Simulation summary

crystal & symmetry & case & functional & remark & result & experimental value \\
\hline
Mo2SeS3 & - & sheet, +1.6% biaxial strain in its plane & HSE03 & doubtful & ionization energy 5.88 eV & - \\
PdPtAsI & - & 2D sheet, biaxial strain ε$_∥$ = -1% & DFT (PBEsol) & - & density of states within about 0.2 eV of the Fermi level 0.432 states/eV per atom; energy relative to the unstrained cell 2.600 meV/atom; mean in-plane stress, positive in tension -1.181 N/m & - \\
MoSeTe & - & 2D sheet & r2SCAN meta-GGA & - & hole mass (harmonic mean over directions) 0.747 m_e; mean in-plane Young's modulus of the sheet 95.46 N/m & - \\
alpha-quartz SiO2 & P3221 & -1% biaxial strain in the (0001) plane & PBE+D4 & - & volume 12.4 Å³/atom & unstrained SiO2 (P3221): volume 12.58 Å³/atom (298 K, diffraction) \\
YScN$_2$ & Cm & - & PET-OMat-S (machine-learned potential) & - & bulk modulus 169 GPa & - \\
In$_4$GaAl$_2$P$_7$ & R3m & at 1 gigapascals & DFT (PBE) & - & hole mass (harmonic mean over directions) 0.222 m_e & - \\
ordered In$_{0.5}$Ga$_{0.5}$P$_{0.5}$Sb$_{0.5}$ & R3m & at 3 gigapascals & DFT (PBEsol) & - & lattice constant a 4.174 Å; lattice constant c 20.42 Å; density 5.452 g/cm³; mean distance to the nearest neighbour 2.441 Å; mean distance from the Ga site to its first shell of neighbours 2.324 Å & - \\
Y$_2$CrMnO$_6$ & P$\bar{6}$m2 & (10$\bar{1}$0) in-plane biaxial strain of -1.2% & DFT (PBE) & - & density of states within about 0.2 eV of the Fermi level 0.246 states/eV per atom; spin polarisation near the Fermi level 99.91 %; largest spin moment on one atom 3.601 μB; energy relative to the unstrained cell 2.889 meV/atom; mean in-plane stress, positive in tension -2.863 GPa & - \\
Ba$_2$AgAuBi$_2$ & P$\bar{6}$m2 & uniaxial strain ε = -1% along [0001] & DFT-LDA & - & energy relative to the unstrained cell 0.503 meV/atom; uniaxial stress, positive in tension -0.430 GPa & - \\
Cr$_4$C$_3$N & Pm$\bar{3}$m & - & DFT (PBE) & not the ground state & net magnetic moment 0.68 μB/atom & - \\
NbSnS$_4$ & P2/m & - & PBE+D3(BJ) & - & volume 21.1 Å³/atom & - \\
chalcopyrite BeSnAs2 & I-42d & - & PET-OMAD-S+D3(BJ) (machine-learned potential) & without LO-TO splitting & highest zone-center phonon frequency 560 cm-1 & - \\
Ti3CN2 & C2/c & - & DFT (PBEsol) & - & density of states within about 0.4 eV of the Fermi level 0.335 states/eV per atom & - \\
Sb$_2$Se & P4/nmm & - & PBEsol+D3(BJ) & - & density of states within about 0.2 eV of the Fermi level 0.432 states/eV per atom & - \\
GaP & R$\bar{3}$m & - & DFT (PBE) & - & bulk modulus 69 GPa & GaP (F-43m): bulk modulus 88.2 GPa (300 K, from measured elastic constants) \\
TaVO$_5$ & Cmcm & at 2 gigapascals & PET-OMAD-S (machine-learned potential) & - & volume 15.3 Å³/atom & TaVO5 (Pnma) at ambient pressure: volume 16.19 Å³/atom (diffraction) \\
BaSrO2 & R-3m & - & AM05 & - & volume 26.6 Å³/atom & - \\
WSeS & - & 2D sheet & LAK & - & hole mass (harmonic mean over directions) 0.422 m_e & - \\
PbCaTi$_2$O$_6$ & P4/mmm & - & r2SCAN meta-GGA & - & volume 11.9 Å³/atom & - \\
Li3N & P6/mmm & +1% uniaxial strain along [0001] & DFT-LDA & - & calculated band gap 1.12 eV & unstrained Li3N (P6/mmm): band gap 2.2 eV (300 K) \\
ZrN & P6$_3$/mmc & - & DFT-LDA & - & density of states within about 0.2 eV of the Fermi level 0.373 states/eV per atom & - \\
KAlF$_4$ & I$\bar{4}$m2 & - & DFT (PBE) & without LO-TO splitting & highest zone-center phonon frequency 759 cm-1 & - \\
W$_5$Mo$_2$N$_7$ & P$\bar{6}$m2 & under +1.5% shear between [0001] and [11$\bar{2}$0] & DFT-LDA & - & density of states within about 0.4 eV of the Fermi level 0.518 states/eV per atom & - \\
ordered Sc$_{0.875}$In$_{0.125}$N & C2/m & (010) in-plane biaxial strain of -1% & DFT (PBE) & - & lattice constant a 11.01 Å; lattice constant b 6.448 Å; lattice constant c 5.502 Å; density 4.887 g/cm³; mean distance to the nearest neighbour 2.222 Å; shortest distance from In to its first shell of neighbours 2.311 Å & - \\
half-Heusler LiZnN & - & - & DFT (PBE) & - & Poisson's ratio (Hill average) 0.205; longitudinal speed of sound in a polycrystal 6.887 km/s; transverse speed of sound in a polycrystal 4.194 km/s; elastic Debye temperature 639.8 K & - \\
Pb$_2$SnTiO$_6$ & P4/mmm & - & SevenNet-0 (machine-learned potential) & - & lowest optical phonon at the zone centre (negative if imaginary) -208.2 cm⁻¹ & - \\
wolframite-type FeWO$_4$ & - & ferromagnetic configuration & r2SCAN meta-GGA & - & density of states within about 0.4 eV of the Fermi level 0.400 states/eV per atom; spin polarisation near the Fermi level -99.21 %; largest spin moment on one atom 3.708 μB & FeWO4 (P2/c): ordered moment 4.75 μB (for Fe, at 30 K, by neutron diffraction, on a powder) \\
MgZr$_2$TiBi$_2$ & Immm & (001)-plane biaxial strain: +2%, cell clamped out of plane & MACE-MPA-0 (machine-learned potential) & doubtful: it relaxed to a cell whose proportions differ from the given one's by over 8% & energy relative to the unstrained cell 9.879 meV/atom; mean in-plane stress, positive in tension 3.270 GPa & - \\
Sr$_2$MnCoO$_6$ & Fm$\bar{3}$m & - & DFT (PBE) & - & density of states within about 0.2 eV of the Fermi level 0.737 states/eV per atom; spin polarisation near the Fermi level -12.23 %; largest spin moment on one atom 2.738 μB & - \\
Al$_3$PAs$_2$ & P3m1 & - & GW (G₀W₀@PBE) & - & calculated smallest direct gap 2.696 eV & - \\
CuBiS2 & Pnma & -1.5% uniaxial strain along [100] & DFT (PBE) & - & mean electron effective mass 0.46 m_e & - \\
GePbCSn & Pmm2 & - & MACE-MPA-0 (machine-learned potential) & doubtful: it relaxed to a cell whose proportions differ from the given one's by over 8% & formation energy 0.69 eV/atom & - \\